Computed values

1. Nowotny–Juza lithium zinc phosphide: DFT-HSE06 formation energy -0.65 eV per atom
2. tetragonal LaOCl [P4/nmm]: BLYP formation energy -3.26 eV per atom [experiment: formation enthalpy -1028 kJ/mol (powder, 298 K, oxide melt drop solution calorimetry)]
3. GdPd3 [Pm-3m, cubic]: RPBE formation energy -0.83 eV per atom [experiment: formation enthalpy -319 kJ/mol (powder, direct synthesis calorimetry)]
4. TiAl3-type TaPd3: RPBE formation energy -0.46 eV per atom [experiment: formation enthalpy -0.3742 eV/atom (direct synthesis calorimetry at 1473 K)]
5. chalcopyrite copper gallium disulfide: DFT (LDA) formation energy -0.64 eV per atom
6. B20 iron monosilicide: MACE-MPA-0 (a learned potential that was trained on PBE), at its own relaxed structure and not DFT's formation energy -0.51 eV per atom [experiment: formation enthalpy -80.3 kJ/mol (298 K)]
7. LiCa3OsO6 [R-3c, rhombohedral]: RPBE formation energy -2.11 eV per atom
8. stannite CZTSe: AM05 formation energy -0.36 eV per atom [experiment: Cu2ZnSnSe4 (I-4): formation enthalpy -391.91 kJ/mol (298 K, calorimetry from elements)]
9. cryolite (trisodium hexafluoroaluminate): optB86b-vdW formation energy -3.27 eV per atom [experiment: formation enthalpy -3284 kJ/mol (cryolite, 298 K)]
10. alpha-TiAu: r2SCAN, corrected for spin-orbit coupling formation energy -0.50 eV per atom
11. β-brass (CuZn): PBE+D3 formation energy -0.10 eV per atom [experiment: formation enthalpy -23.9 kJ/mol]
12. Rb4Ge(P2S6)2 [C2/c, monoclinic]: DFT-PBEsol formation energy -0.69 eV per atom